Calculated properties

PBE+D3(BJ) predicts that Nb2O5 (P21/m) has a computed minimum direct band gap of 2.967 eV. Experimentally, Nb2O5 (orthorhombic T-phase, Pbam) has a band gap of 3.42 eV (powder, UV-vis spectroscopy).
DFT (LDA) predicts that a sheet of Mg4H2O5 (P-3m1) (2 layers) has a computed minimum direct band gap of 2.727 eV.
DFT (PBE) gives a (10-10) film of InAs (about 8 Å thick, with N for the outermost As) a computed minimum direct band gap of 0.479 eV.
RPBE predicts that zincblende CdSe (F-43m) has a computed minimum direct band gap of 0.760 eV. When CdSe (F-43m) is measured, the band gap is 1.7 eV (sphalerite, 300 K, direct).
DFT (PBEsol) gives zincblende AlP (110) (F-43m) (15.5 Å film) a computed minimum direct band gap of 1.581 eV. In the lab, bulk AlP (cubic, F-43m) shows a smallest direct gap of 3.6 eV (4.2 K, at Γ point).
HSE06@PBE predicts that BiNbO4 (010) (P2/c) (17.2 Å film) has a computed minimum direct band gap of 3.924 eV. When bulk BiNbO4 (P-1) is measured, the band gap is 3.36 eV (powder, diffuse reflectance).
AM05 gives ordered Hg0.5Zn0.5S (11-20) (R3m) (7.9 Å film) a computed minimum direct band gap of 1.735 eV.
HSE06@PBE predicts that InGaAl2P4 (Cm) has a computed minimum direct band gap of 2.465 eV.